Simulation summary

Ti3PtSi4 (space group Pm), -1.5% uniaxial strain along [001] by DFT (r2SCAN) → a-axis lattice constant 4.944 Å, unit cell dimension b 3.732 Å, unit-cell parameter c 6.361 Å, theoretical density 6.384 g/cm3, mean nearest-neighbour distance 2.470 Å, shortest bond length from Ti to its first coordination sphere 2.501 Å
ordered InSe<sub>0.5</sub>S<sub>0.5</sub>, sheet by DFT (PBE) → a-axis lattice constant 3.988 Å, mean nearest-neighbour distance 2.611 Å, distance between the outermost atomic planes 5.274 Å, shortest bond length from S to its first coordination sphere 2.567 Å, longest S–X distance (X = first-shell neighbor) 2.567 Å
Cu<sub>2</sub>CdSnO<sub>4</sub> (space group I4mm) by r2SCAN+D3(BJ) → a-axis lattice constant 5.529 Å, unit-cell parameter c 6.491 Å, theoretical density 7.067 g/cm3, mean nearest-neighbour distance 2.045 Å, shortest bond length from Cd to its first coordination sphere 2.378 Å, longest Cd–X distance (X = first-shell neighbor) 2.378 Å
InGaS<sub>3</sub> (space group C2/m), +1% (100) biaxial strain by DFT (PBE) → a-axis lattice constant 16.55 Å, unit cell dimension b 3.836 Å, unit-cell parameter c 7.293 Å, theoretical density 4.119 g/cm3, mean nearest-neighbour distance 2.369 Å, shortest bond length from Ga to its first coordination sphere 2.298 Å
Sb<sub>2</sub>AsPO<sub>10</sub> (space group C2), -0.75% axial strain in the [001] direction by DFT (PBE) → a-axis lattice constant 6.857 Å, unit cell dimension b 8.483 Å, unit-cell parameter c 7.135 Å, theoretical density 4.510 g/cm3, mean nearest-neighbour distance 1.721 Å, shortest bond length from As to its first coordination sphere 1.707 Å
PdSn<sub>4</sub> (space group Ccce), -0.75% (100) biaxial strain by DFT (PBE) → a-axis lattice constant 6.579 Å, unit cell dimension b 11.58 Å, unit-cell parameter c 6.481 Å, theoretical density 7.819 g/cm3, mean nearest-neighbour distance 2.817 Å, shortest bond length from Pd to its first coordination sphere 2.817 Å; vs expt.: PdSn4 (Ccce): a = 6.441 Å (298 K, Bond X-ray diffractometry, on the paper's own axes)
MnTaF<sub>6</sub> (space group P4<sub>2</sub>/mcm) by PBE+U → a-axis lattice constant 4.966 Å, unit-cell parameter c 8.492 Å
ordered PtGe<sub>0.125</sub>Si<sub>0.875</sub> (space group Cm), +0.5% (010) biaxial strain by DFT (PBE) → a-axis lattice constant 12.13 Å, unit cell dimension b 7.252 Å, unit-cell parameter c 5.703 Å, theoretical density 12.12 g/cm3, mean nearest-neighbour distance 2.452 Å, shortest bond length from Ge to its first coordination sphere 2.534 Å
beta-LiAlH<sub>4</sub>, +2% axial strain in the [001] direction by DFT (PBEsol) → a-axis lattice constant 4.496 Å, unit-cell parameter c 10.14 Å, theoretical density 1.230 g/cm3, mean nearest-neighbour distance 1.712 Å, shortest bond length from Li to its first coordination sphere 2.008 Å, longest Li–X distance (X = first-shell neighbor) 2.150 Å; vs expt.: unstrained LiAlH4 (P21/c): density 0.917 g/cm³ (relative density)
GaLuO<sub>3</sub> (space group R32) by DFT (PBE) → a-axis lattice constant 5.390 Å, unit-cell parameter c 14.42 Å, theoretical density 8.036 g/cm3, mean nearest-neighbour distance 2.079 Å; vs expt.: GaLuO3 (phase not stated): density 8.8 g/cm³
Ag<sub>3</sub>CuCl<sub>2</sub>Br<sub>2</sub> (space group R-3m) by DFT (PBE) → a-axis lattice constant 3.935 Å, unit-cell parameter c 39.43 Å, theoretical density 5.820 g/cm3, mean nearest-neighbour distance 2.775 Å, shortest bond length from Ag to its first coordination sphere 2.830 Å, longest Ag–X distance (X = first-shell neighbor) 2.896 Å
Mn<sub>3</sub>Co<sub>9</sub>O<sub>16</sub> (space group P-4m2) by PBE+U → a-axis lattice constant 5.820 Å, unit-cell parameter c 8.233 Å